First-principles data

crystal, symmetry, system, functional, V/N [A^3/atom], lab value
Al3ScGa2N4P2, Cm, biaxially strained by -1% in the (001) plane, N12, 13.7, -
C3H5NO2, P-1, -, rVV10, 8.2, -
carbon disulfide, Pa-3, -, rev-vdW-DF2, 26.0, -
MoPdNi2Ge2, P4mm, -, MACE-MPA-0 (machine-learned potential), 13.8, -
silicon diselenide, P-3m1, -, r2SCAN+rVV10, 21.7, SiSe2 (Ibam): volume = 28.25 Å³/atom (diffraction)
C14H14N4O4, P-1, biaxially strained by +1.5% in the (100) plane, r2SCAN+D3(BJ), 9.3, "unstrained C14H14N4O4 (P-1): volume = 9.93 Å³/atom (298 K, diffraction)"
HgPb2Te3, Immm, -, vdW-DF-C09, 31.9, -
Ga7Nb10, P-31m, -, PBEsol, 16.5, -